compound & space group & case & method & result & observed \\
\hline
Ir3Ge7-type trimolybdenum heptaantimonide & - & - & DFT-PBEsol & cell length a 9.540 Å & a = 9.569 Å (cubic Ir3Ge7-type, 300 K, powder X-ray diffraction) \\
CaSiGe & R3m & Sb$_{\mathrm{Ge}}$, 6.25% Sb-doped & DFT-r2SCAN & cell length a 3.909 Å; unit-cell parameter c 15.87 Å; mean dopant–neighbour distance over the 3 closest atoms 2.633 Å; relative change in volume per atom 0.801 % & - \\
Zn$_{2}$Mg$_{3}$O$_{5}$ & R-3m & - & DFT-PBEsol & cell length a 2.997 Å; unit-cell parameter c 36.65 Å & - \\
scandium orthoaluminate perovskite & Pnma & Hf$_{\mathrm{Sc}}$, 12.5% Hf-doped & DFT-r2SCAN & cell length a 5.264 Å; b 7.175 Å; unit-cell parameter c 4.953 Å; mean dopant–neighbour distance over the 8 closest atoms 2.229 Å; relative change in volume per atom 0.507 % & - \\
AlBNAs & P1 & - & DFT-PBEsol & cell length a 2.589 Å; b 5.089 Å; unit-cell parameter c 5.649 Å & - \\
W$_{2}$S$_{3}$Se & P3m1 & +1% biaxial strain in the (0001) plane & PBE+D3(BJ) & cell length a 3.216 Å; unit-cell parameter c 12.26 Å & - \\
SnSi3O8 & Cmmm & Ge substituting for Si (site 2 of 2), 1 in 6 & DFT-r2SCAN & cell length a 6.077 Å; b 6.251 Å; unit-cell parameter c 5.697 Å; mean dopant–neighbour distance over the 6 closest atoms 1.887 Å; relative change in volume per atom 2.291 % & - \\
SnTiSe$_{4}$ & C2/m & - & PBE+D3(BJ) & cell length a 13.32 Å; b 3.635 Å; unit-cell parameter c 6.601 Å; density ρ 5.761 g/cm³; average distance from each atom to its closest neighbor 2.597 Å; interaxial angle β in the conventional cell 119.5 degrees & - \\
AlAg & I4$_{1}$/amd & - & DFT-PBE & cell length a 4.041 Å; unit-cell parameter c 8.324 Å; density ρ 6.591 g/cm³; average distance from each atom to its closest neighbor 2.857 Å; minimum distance between any two atoms 2.857 Å & - \\
Ti$_{2}$HfN$_{3}$ & I4/mmm & - & DFT-r2SCAN & cell length a 3.078 Å; unit-cell parameter c 13.09 Å & - \\
Sn$_{2}$Rb$_{2}$O$_{3}$ & R-3m & - & DFT (LDA) & cell length a 6.016 Å; unit-cell parameter c 14.49 Å; density ρ 5.005 g/cm³; average distance from each atom to its closest neighbor 2.309 Å; average distance from Rb to its 6 nearest neighbors 2.991 Å & a = 6.086, c = 15.101 Å (diffraction) \\
PtNi7 & C2/m & Pd substituting for Ni (site 4 of 4), 7.14% Pd & DFT-PBEsol & cell length a 8.735 Å; b 5.043 Å; unit-cell parameter c 4.359 Å; mean dopant–neighbour distance over the 12 closest atoms 2.560 Å; relative change in volume per atom 2.398 % & - \\
Sn$_{3}$GeO$_{8}$ & Immm & Ta$_{\mathrm{Sn}}$ (site 2 of 2), 1 of 6 replaced & DFT-PBE & cell length a 6.346 Å; b 6.733 Å; unit-cell parameter c 6.753 Å; mean dopant–neighbour distance over the 6 closest atoms 2.014 Å; relative change in volume per atom 1.034 % & - \\
NbWSi4 & C2/m & Ga substituting for Si (next to 2 Nb, 5 Si and 3 W), 4.17% Ga & DFT-PBE & cell length a 8.707 Å; b 3.256 Å; unit-cell parameter c 6.523 Å; mean dopant–neighbour distance over the 10 closest atoms 2.690 Å; relative change in volume per atom 0.587 % & - \\
SnMg$_{2}$SiN$_{4}$ & I-4 & +3% biaxial strain in the (001) plane & DFT-PBEsol & cell length a 4.852 Å; unit-cell parameter c 8.402 Å & - \\
graphite (C) & P63/mmc & N substituting for C (site 1 of 2), 3.57% N & rev-vdW-DF2 & cell length a 2.460 Å; unit-cell parameter c 6.578 Å; mean dopant–neighbour distance over the 3 closest atoms 1.410 Å; relative change in volume per atom -1.365 % & - \\